First-principles data

Compound; Space group; Case; Functional; Volume [Å3/atom]; measured
ZnLaSn intermetallic; I4/mmm, tetragonal; -; SevenNet-0 (machine-learned potential); 26.7; -
VRu2Hg intermetallic; Fm-3m, cubic; under 10 GPa; LDA; 14.0; -
YLu2ScO6; P1; -; PBEsol; 13.4; -
hexagonal CdS; -; -; PBEsol; 24.7; volume = 25.12 Å³/atom (diffraction)
calcium barium bromide (CaBa2Br6); R-3m, rhombohedral; -; rVV10; 37.7; -
AuBS2; I-42d, tetragonal; -; rev-vdW-DF2; 16.0; -
ordered Mg0.75Zn0.25Te; P-43m, cubic; +1.5% isotropic strain within the (111) plane; MS1; 33.4; -
Mg3ZnSi4As8; P1, triclinic; -; PBEsol; 22.9; -
Ru2Ni intermetallic; P-3m1, trigonal; +0.8% isotropic strain within the (0001) plane; TM; 12.9; -
scandium aluminum indium oxide (Sc2AlInO6); P21/c, monoclinic; -; r2SCAN; 10.6; -
ruthenium silicide (RuSi); Pnma, orthorhombic; -; PBEsol; 13.3; -
cobalt silicide (CoSi2); I4/mcm, tetragonal; under 3 GPa; GFN1-xTB (tight binding); 12.8; CoSi2 (Fm-3m) at ambient pressure: volume = 12.87 Å³/atom (diffraction)